AlAgCu$_2$ (P$\bar{3}$m1)
functional: EAM (force field)
remark: without LO-TO splitting
highest Γ-point phonon frequency: 265 cm⁻¹

HgZnS$_2$ (P3m1)
functional: SevenNet-0 (machine-learned potential)
remark: without LO-TO splitting
highest Γ-point phonon frequency: 290 cm⁻¹

V$_2$NbCN$_2$ (Pm)
functional: MACE-MPA-0 (machine-learned potential)
remark: without LO-TO splitting
highest Γ-point phonon frequency: 619 cm⁻¹

Pb$_2$HgS$_2$Te (P3m1)
functional: r2SCAN
remark: without LO-TO splitting
highest Γ-point phonon frequency: 229 cm⁻¹

Zr$_2$NO (R$\bar{3}$m)
functional: SevenNet-l3i5 (machine-learned potential)
remark: without LO-TO splitting
highest Γ-point phonon frequency: 556 cm⁻¹

BaSnHf2O6 (P4/mmm)
functional: SevenNet-0 (machine-learned potential)
remark: without LO-TO splitting
highest Γ-point phonon frequency: 739 cm⁻¹

V$_6$SbN$_2$ (P312)
functional: PET-OMAD-S (machine-learned potential)
remark: without LO-TO splitting
highest Γ-point phonon frequency: 664 cm⁻¹

MgZnO$_2$ (R$\bar{3}$m), +2.4% (0001) biaxial strain
functional: rigid-ion Morse (force field)
remark: without LO-TO splitting
highest Γ-point phonon frequency: 682 cm⁻¹

K4NaCl5 (I4/m), at 2 GPa
functional: PBE
remark: without LO-TO splitting
highest Γ-point phonon frequency: 190 cm⁻¹

Hg$_2$Zn$_2$TeSe$_3$ (Fmm2)
functional: Stillinger-Weber (force field)
remark: without LO-TO splitting
highest Γ-point phonon frequency: 304 cm⁻¹

Au$_2$O$_3$Cl (R$\bar{3}$m)
functional: SevenNet-0 (machine-learned potential)
remark: without LO-TO splitting
highest Γ-point phonon frequency: 512 cm⁻¹

In$_5$GaP$_6$ (Pm)
functional: PET-OMat-S+D3(BJ) (machine-learned potential)
remark: without LO-TO splitting
highest Γ-point phonon frequency: 348 cm⁻¹

LiNiO$_2$ (lithium nickelate) (P4/mmm)
functional: PBE
remark: without LO-TO splitting
highest Γ-point phonon frequency: 657 cm⁻¹
expt.: LiNiO2 (R-3m): highest zone-centre phonon 545 cm⁻¹ (powder, Raman scattering)

Mo$_2$Al$_3$ (I4/mmm)
functional: PBE
remark: without LO-TO splitting
highest Γ-point phonon frequency: 338 cm⁻¹

AlGaN$_2$ (P3m1), uniaxially strained by -0.5% along [1$\bar{1}$00]
functional: PBE
remark: without LO-TO splitting
highest Γ-point phonon frequency: 685 cm⁻¹

WRe (Cmmm), +2% biaxial (100) strain at constant perpendicular cell length
functional: EAM (force field)
remark: without LO-TO splitting
highest Γ-point phonon frequency: 176 cm⁻¹

HfSe$_2$ (hafnium diselenide), atomically thin sheet
functional: r2SCAN
remark: without LO-TO splitting
highest Γ-point phonon frequency: 228 cm⁻¹

RhFe$_4$ (R$\bar{3}$m)
functional: PET-OMat-S (machine-learned potential)
remark: without LO-TO splitting
highest Γ-point phonon frequency: 244 cm⁻¹

CsCl-type rhodium aluminide, at 12 GPa
functional: PBE
remark: without LO-TO splitting
highest Γ-point phonon frequency: 316 cm⁻¹

HfNbO4 (R-3m, #166)
functional: MACE-MPA-0 (machine-learned potential)
remark: without LO-TO splitting
highest Γ-point phonon frequency: 532 cm⁻¹

moncheite (platinum ditelluride), -1% (10$\bar{1}$0) biaxial strain
functional: MACE-MPA-0 (machine-learned potential)
remark: without LO-TO splitting
highest Γ-point phonon frequency: 161 cm⁻¹

Cs$_2$Sn$_2$Cl$_3$Br$_3$ (P$\bar{4}$m2)
functional: PET-OMAD-S (machine-learned potential)
remark: without LO-TO splitting
highest Γ-point phonon frequency: 200 cm⁻¹

Sn$_2$GeSi (P3m1), +1.5% (0001) biaxial strain
functional: PBE
remark: without LO-TO splitting
highest Γ-point phonon frequency: 316 cm⁻¹

KLuS$_2$ (potassium lutetium sulfide) (R$\bar{3}$m), -3% (10$\bar{1}$0) biaxial strain
functional: PBEsol
remark: without LO-TO splitting
highest Γ-point phonon frequency: 291 cm⁻¹
expt.: unstrained KLuS2 (R-3m): highest zone-centre phonon 287 cm⁻¹ (single crystal, 300 K, Raman)

hcp copper
functional: r2SCAN
remark: without LO-TO splitting
highest Γ-point phonon frequency: 258 cm⁻¹

TiO2 (P6222)
functional: rigid-ion Morse (force field)
remark: without LO-TO splitting
highest Γ-point phonon frequency: 951 cm⁻¹
expt.: TiO2 (rutile, P42/mnm): highest zone-centre phonon 826 cm⁻¹ (Raman-active B2g mode)

SnGe (C2/m), +4.5% biaxial (010) strain at constant perpendicular cell length
functional: PET-OMat-S (machine-learned potential)
remark: without LO-TO splitting
highest Γ-point phonon frequency: 148 cm⁻¹

InGaSe$_2$, atomically thin sheet, biaxial in-plane strain ε = +2.4%
functional: PBEsol
remark: without LO-TO splitting
highest Γ-point phonon frequency: 257 cm⁻¹

MoSeTe (R3m)
functional: PBE+D3(BJ)
remark: without LO-TO splitting
highest Γ-point phonon frequency: 319 cm⁻¹

W$_3$CrO$_{12}$ (Pmmm)
functional: MACE-MPA-0 (machine-learned potential)
remark: without LO-TO splitting
highest Γ-point phonon frequency: 995 cm⁻¹

SnPbS2 (P4/nmm), on the lattice of SnPbSe2
functional: PBEsol
remark: without LO-TO splitting
highest Γ-point phonon frequency: 252 cm⁻¹

Al$_4$PAs$_2$Sb (R3m), uniaxially strained by -0.5% along [0001]
functional: PBEsol
remark: without LO-TO splitting
highest Γ-point phonon frequency: 424 cm⁻¹